Simulation summary

TiGeO4 (I4_1md) by WC (remark: doubtful: it includes the strain energy of another functional's geometry) → enthalpy of mixing ΔH_mix from the P42/mnm end members GeO2 and TiO2 41.55 meV atom⁻¹
Na6CuAgO4 (R-3) by PBE+U (remark: doubtful: it includes the strain energy of another functional's geometry) → enthalpy of mixing ΔH_mix from the R-3c end members Na3CuO2 and Na3AgO2 3.377 meV atom⁻¹
(110)-oriented fcc hafnium surface, film thickness 18.7 Å by GGA-PBEsol → theoretical E_gap 0.00 eV; vs measured: bulk Hf (P63/mmc): band gap = 0 eV (a metal, no gap)
(100)-oriented Zn2CdS3 surface (Cmc2_1), film thickness 17.8 Å by HSE06@PBE → theoretical E_gap 3.11 eV
InGa2Al2As5 (Cm) by WC (remark: doubtful: it includes the strain energy of another functional's geometry) → E_form -0.36 eV per atom
Hf4S4TeSe3, ultrathin sheet by GGA-PBE (remark: doubtful: it includes the strain energy of another functional's geometry) → enthalpy of mixing from the two-dimensional end members HfSSe and HfSTe of the same structure type -0.767 meV atom⁻¹
(101)-oriented fct CoPt surface, film thickness 13.1 Å by GGA-PBEsol → average DOS within approximately ±0.2 eV of the Fermi level 1.208 states/eV per atom, spin polarisation in the vicinity of the Fermi level -69.23 %, maximum local spin moment 2.057 Bohr magnetons
Al4SiO8 (C2/m), neutral O vacancy (next to 3 Al), 26-atom cell by HSE06@PBE → theoretical largest gap near EF 4.846 eV, theoretical energy gap between occupied and unoccupied states 4.846 eV; vs measured: undoped Al4SiO8 (mullite, Pbam): band gap = 7.7 eV (single crystal, 2:1-mullite)
(100)-oriented Zr5CN4 surface (C2/m), film thickness 9.3 Å by r²SCAN (remark: doubtful: it includes the strain energy of another functional's geometry) → surface formation energy 2.70 J m⁻²
Al3InAs4 (P-43m) by GGA-PBE → highest Gamma-point phonon wavenumber of the calculated cell 351.4 cm-1
tetragonal Bi2Pd, ultrathin sheet, 1-layer slab by vdW-DF-cx → average DOS within approximately ±0.2 eV of the Fermi level 0.387 states/eV per atom
Au5Sb (R32), substitutional phosphorus on the antimony site, on 1 of 4 sublattice sites by GGA-PBEsol → energy of substitution 0.78 eV
(11-20)-oriented rosiaite-type calcium metaantimonate surface, film thickness 5.3 Å by GGA-PBE → theoretical E_gap 2.13 eV; vs measured: bulk CaSb2O6 (layered structure, P-31m): band gap = 3.6 eV
alumotantite (aluminum tantalate) by GGA-PBE → theoretical largest gap near EF 3.399 eV, theoretical energy gap between occupied and unoccupied states 3.399 eV
(110)-oriented CsCl-type CoTi surface, film thickness 12.7 Å by CHGNet 0.3.0 (machine-learned potential) → surface formation energy 1.10 J m⁻²
(10-10)-oriented wurtzite indium phosphide surface (P6_3mc), film thickness 14.6 Å by HSE06@PBE → theoretical E_gap 1.44 eV; vs measured: InP (P63mc): band gap = 1.42 eV (nanostructure, 300 K, photoluminescence)
rock salt titanium carbide (Fm-3m), substitutional boron on the carbon site, on 1 of 16 sublattice sites by SevenNet-l3i5 (machine-learned potential) → energy of substitution 0.84 eV
Mo4S3Se2Te3 (Cm) by HSEsol → theoretical E_gap 1.02 eV
(010)-oriented Sb4SeTe5 surface (Cm), film thickness 8.5 Å by GGA-PBE → E_vac − E_VBM 4.95 eV
Cd2Zn3S3Te2 (R3m) by Stillinger-Weber (force field) → VRH shear modulus G 33.15 GPa, polycrystalline Young's modulus (Hill) 87.39 GPa, C11 140.3 GPa, C12 66.00 GPa, C13 49.97 GPa, C33 115.4 GPa
Nb3MoN4 (Pmm2) by r²SCAN → a 2.939 Å, length of lattice vector b 5.716 Å, unit cell dimension c 5.076 Å
(010)-oriented Pb4SnSe5 surface (R-3m), film thickness 8.6 Å by LAK → E_vac − E_VBM 4.57 eV
In3GaSc2N6 (Cm) by GGA-PBEsol → reciprocal of the direction-averaged inverse hole effective mass 0.978 m₀
(110)-oriented cubic indium nitride surface, film thickness 14.1 Å by GGA-PBEsol → theoretical E_gap 0.31 eV; vs measured: bulk InN (zincblende, F-43m): band gap = 0.61 eV (direct)